DFT-PBEsol gives B2 MgLa (Pm3̄m) ([001] axis strained uniaxially by +2%) an atomic volume of 30.0 Å³/atom. When unstrained MgLa (Pm-3m) is measured, the volume is 31.17 Å³/atom (diffraction). SCAN predicts that AlSb has an atomic volume of 29.4 Å³/atom. As measured, it has a volume of 28.86 Å³/atom (diffraction). DFT-PBEsol gives rock-salt LaTe (at p = 3 GPa) an atomic volume of 31.2 Å³/atom. When LaTe (Fm-3m) at ambient pressure is measured, the volume is 33.11 Å³/atom (diffraction). DFT-PBE predicts that wurtzite CuI has an atomic volume of 28.5 Å³/atom. When it is measured, the volume is 28.51 Å³/atom (diffraction). PET-OMAD-S (machine-learned potential) predicts that rhombohedral ZrTaGe₂ (R3̄m) has an atomic volume of 18.6 Å³/atom. r2SCAN+D4 predicts that hexagonal Be (P6₃/mmc) (at p = 1.5 GPa) has an atomic volume of 7.8 Å³/atom. In the lab, Be (P63/mmc) at ambient pressure shows a volume of 8.11 Å³/atom (diffraction). PET-MAD-S 1.6 (machine-learned potential) gives tetragonal Sr₂ZnN₂ (I4/mmm) an atomic volume of 18.9 Å³/atom. Experiment gives it a volume of 19.24 Å³/atom (diffraction). GFN1-xTB (tight binding) predicts that Nb (at p = 8 GPa) has an atomic volume of 17.9 Å³/atom. Experiment gives Nb (Im-3m) at ambient pressure a volume of 17.98 Å³/atom (diffraction).